| crystal | symmetry | system | functional | result | expt. |
|---|---|---|---|---|---|
| Ti2BiLiO6 | P4/mmm | - | DFT-PBE | mass density 5.764 g/cm^3; mean nearest-neighbour (NN) spacing 2.087 angstrom; a 3.873 angstrom; cell parameter along the c axis 7.829 angstrom; mean distance d_avg of the 6 nearest atoms from the Ti site 1.950 angstrom | - |
| rutile cobalt(II) fluoride | - | - | DFT-PBEsol | mass density 4.697 g/cm^3; mean nearest-neighbour (NN) spacing 1.993 angstrom; a 4.652 angstrom; cell parameter along the c axis 3.166 angstrom; mean distance d_avg of the 6 nearest atoms from the Co site 2.029 angstrom | density = 4.46 g/cm³ (tetragonal), a = 4.7, c = 3.19 Å (rutile) |
| NbW2S4Se2 | Cm | - | PBE+D3(BJ) | mass density 7.435 g/cm^3; mean nearest-neighbour (NN) spacing 2.443 angstrom; a 12.27 angstrom; b-axis length 3.256 angstrom; cell parameter along the c axis 9.605 angstrom; conventional unit-cell parameter β 119.6 deg | - |
| AlW | Cmmm | - | DFT-PBEsol | mass density 11.61 g/cm^3; mean nearest-neighbour (NN) spacing 2.684 angstrom; a 3.237 angstrom; b-axis length 4.350 angstrom; cell parameter along the c axis 4.283 angstrom; mean distance d_avg of the 8 nearest atoms from the Al site 2.698 angstrom | - |
| gallium(III) sulfide | R-3c | - | DFT-PBE | mass density 4.178 g/cm^3; mean nearest-neighbour (NN) spacing 2.414 angstrom; a 6.211 angstrom; cell parameter along the c axis 16.82 angstrom; mean distance d_avg of the 6 nearest atoms from the Ga site 2.491 angstrom | Ga2S3 (Cc): density = 3.6 g/cm³ |
| GaTlCaN2 | Cm | - | DFT-PBEsol | mass density 7.720 g/cm^3; mean nearest-neighbour (NN) spacing 2.209 angstrom; a 5.786 angstrom; b-axis length 3.309 angstrom; cell parameter along the c axis 7.864 angstrom; conventional unit-cell parameter β 102.2 deg | - |
| Cu2SnZnO4 | I4mm | - | rev-vdW-DF2 | mass density 5.352 g/cm^3; mean nearest-neighbour (NN) spacing 1.998 angstrom; a 3.860 angstrom; cell parameter along the c axis 15.62 angstrom; mean distance d_avg of the 4 nearest atoms from the Cu site 1.954 angstrom | - |
| TaHfSi8C10 | Cm | - | DFT-PBE | mass density 5.154 g/cm^3; mean nearest-neighbour (NN) spacing 1.913 angstrom; a 5.453 angstrom; b-axis length 16.17 angstrom; cell parameter along the c axis 5.452 angstrom; conventional unit-cell parameter β 109.3 deg | - |
| Zn2FePd | P4/mmm | - | DFT-PBE | mass density 8.892 g/cm^3; mean nearest-neighbour (NN) spacing 2.632 angstrom; a 2.780 angstrom; cell parameter along the c axis 7.080 angstrom; mean distance d_avg of the 8 nearest atoms from the Fe site 2.618 angstrom | - |
| Pt2Ge | P63/mmc | - | DFT-PBEsol | mass density 16.75 g/cm^3; mean nearest-neighbour (NN) spacing 2.569 angstrom; a 4.204 angstrom; cell parameter along the c axis 5.993 angstrom; mean first-shell distance ⟨R⟩ for the Pt site 2.825 angstrom | - |
| MnTiPb2O6 | P4/mmm | - | DFT (LDA) | mass density 9.017 g/cm^3; mean nearest-neighbour (NN) spacing 2.051 angstrom; a 3.849 angstrom; cell parameter along the c axis 7.624 angstrom; mean distance d_avg of the 12 nearest atoms from the Pb site 2.713 angstrom | - |
| GeSn6C7 | R3m | - | rev-vdW-DF2 | mass density 6.494 g/cm^3; mean nearest-neighbour (NN) spacing 1.971 angstrom; a 3.146 angstrom; cell parameter along the c axis 77.76 angstrom; mean first-shell distance ⟨R⟩ for the Sn site 2.262 angstrom | - |
| lanthanum dititanate pyrochlore | - | +1% uniaxial strain parallel to [110] | DFT-r2SCAN | mass density 5.660 g/cm^3; mean nearest-neighbour (NN) spacing 2.065 angstrom; shortest Ti–X distance (X in the first shell) 1.988 angstrom; distance from titanium to the furthest atom in its first coordination sphere 2.010 angstrom; mean strain normal to the load axis -0.278 % | unstrained La2Ti2O7 (monoclinic layered perovskite, P21): density = 5.78 g/cm³ (theoretical density from unit cell) |
| Co2SSe | P-4m2 | - | DFT-PBE | mass density 5.745 g/cm^3; mean nearest-neighbour (NN) spacing 2.160 angstrom; a 3.725 angstrom; cell parameter along the c axis 4.769 angstrom; mean distance d_avg of the 4 nearest atoms from the Co site 2.219 angstrom | - |
| Co9NbVTi | P4mm | - | DFT-PBE | mass density 8.770 g/cm^3; mean nearest-neighbour (NN) spacing 2.493 angstrom; a 3.574 angstrom; cell parameter along the c axis 10.70 angstrom; mean distance d_avg of the 12 nearest atoms from the V site 2.488 angstrom | - |
| Ge2STe | P4/mmm | - | DFT-PBE | mass density 5.288 g/cm^3; mean nearest-neighbour (NN) spacing 2.882 angstrom; a 4.075 angstrom; cell parameter along the c axis 5.765 angstrom; mean distance d_avg of the 6 nearest atoms from the Ge site 2.882 angstrom | - |
| LaBe2N2Cl | P-6m2 | - | DFT-PBE | mass density 4.716 g/cm^3; mean nearest-neighbour (NN) spacing 2.063 angstrom; a 3.214 angstrom; cell parameter along the c axis 8.678 angstrom; mean distance d_avg of the 6 nearest atoms from the La site 2.504 angstrom | - |
| NbWO4 | Cmmm | - | DFT-PBEsol | mass density 8.321 g/cm^3; mean nearest-neighbour (NN) spacing 1.992 angstrom; a 6.988 angstrom; b-axis length 7.040 angstrom; cell parameter along the c axis 2.765 angstrom; mean distance d_avg of the 6 nearest atoms from the W site 2.007 angstrom | - |
| Sn2ZrHfO8 | P2 | - | DFT-r2SCAN | mass density 7.262 g/cm^3; mean nearest-neighbour (NN) spacing 2.035 angstrom; a 4.882 angstrom; b-axis length 5.718 angstrom; cell parameter along the c axis 5.203 angstrom; conventional unit-cell parameter β 90.47 deg | - |
| SnNiCe | Pnma | starting from the orthorhombic Pnma phase | DFT-PBEsol | mass density 8.646 g/cm^3; mean nearest-neighbour (NN) spacing 2.668 angstrom; a 7.345 angstrom; b-axis length 4.531 angstrom; cell parameter along the c axis 7.330 angstrom; shortest interatomic distance involving Sn 2.582 angstrom | a = 7.54, b = 4.602, c = 7.614 Å (on the paper's own axes) |
| PdNa2I6 | Fm-3m | - | DFT-PBEsol | mass density 4.760 g/cm^3; mean nearest-neighbour (NN) spacing 2.923 angstrom; a 10.84 angstrom; mean distance d_avg of the 12 nearest atoms from the Na site 3.834 angstrom | - |
| AlInPSb | Pmm2 | - | DFT-PBEsol | mass density 4.533 g/cm^3; mean nearest-neighbour (NN) spacing 2.522 angstrom; a 4.203 angstrom; b-axis length 4.271 angstrom; cell parameter along the c axis 6.010 angstrom; mean distance d_avg of the 4 nearest atoms from the Al site 2.535 angstrom | - |
| HfSiC2 | R3m | - | DFT-PBEsol | mass density 7.380 g/cm^3; mean nearest-neighbour (NN) spacing 1.963 angstrom; a 3.281 angstrom; mean distance d_avg of the 4 nearest atoms from the Hf site 2.123 angstrom | - |
| Nb2SnS6 | P-3m1 | - | PBE+D3(BJ) | mass density 4.646 g/cm^3; mean nearest-neighbour (NN) spacing 2.503 angstrom; a 3.448 angstrom; cell parameter along the c axis 17.25 angstrom; mean distance d_avg of the 6 nearest atoms from the Nb site 2.492 angstrom | - |
| Hg2GaAlO4 | P-3m1 | - | DFT-PBEsol | mass density 9.266 g/cm^3; mean nearest-neighbour (NN) spacing 2.062 angstrom; a 2.951 angstrom; cell parameter along the c axis 13.35 angstrom; mean distance d_avg of the 2 nearest atoms from the Hg site 2.360 angstrom | - |
| δ-WN | P-6m2 | - | DFT-PBE | mass density 15.83 g/cm^3; mean nearest-neighbour (NN) spacing 2.205 angstrom; a 2.871 angstrom; cell parameter along the c axis 2.907 angstrom; shortest interatomic distance involving W 2.205 angstrom | density = 15940 kg/m³ (hexagonal), a = 2.893, c = 2.826 Å (hexagonal, WC type (Bh), possibly oxygen-containing) |
| TiK4Se4 | P-43m | - | DFT-PBEsol | mass density 3.006 g/cm^3; mean nearest-neighbour (NN) spacing 2.782 angstrom; a 6.599 angstrom; mean distance d_avg of the 10 nearest atoms from the K site 3.551 angstrom | - |
| B2 IrY | - | - | DFT-r2SCAN | mass density 11.70 g/cm^3; mean nearest-neighbour (NN) spacing 2.960 angstrom; a 3.418 angstrom; mean distance d_avg of the 8 nearest atoms from the Y site 2.960 angstrom | a = 3.4 Å (diffraction) |
| chromia | R-3c | - | DFT-r2SCAN | mass density 5.213 g/cm^3; mean nearest-neighbour (NN) spacing 1.966 angstrom; a 4.955 angstrom; cell parameter along the c axis 13.66 angstrom; mean distance d_avg of the 3 nearest atoms from the Cr site 1.966 angstrom | density = 5.1 g/cm³ (pigment), a = 4.973, c = 13.57 Å (eskolaite, natural mineral, about 5% V for Cr) |
| AlInN2 | P-4m2 | - | DFT-PBEsol | mass density 5.520 g/cm^3; mean nearest-neighbour (NN) spacing 1.975 angstrom; a 3.296 angstrom; cell parameter along the c axis 4.703 angstrom; mean distance d_avg of the 4 nearest atoms from the In site 2.140 angstrom | - |
| GaSbAs2 | R3m | - | DFT-PBEsol | mass density 5.460 g/cm^3; mean nearest-neighbour (NN) spacing 2.575 angstrom; a 4.607 angstrom; cell parameter along the c axis 16.95 angstrom; mean distance d_avg of the 4 nearest atoms from the Sb site 2.658 angstrom | - |
| Al5N2P3 | Imm2 | - | DFT-PBEsol | mass density 2.721 g/cm^3; mean nearest-neighbour (NN) spacing 2.076 angstrom; a 3.512 angstrom; b-axis length 18.39 angstrom; cell parameter along the c axis 4.835 angstrom; mean first-shell distance ⟨R⟩ for the Al site 2.087 angstrom | - |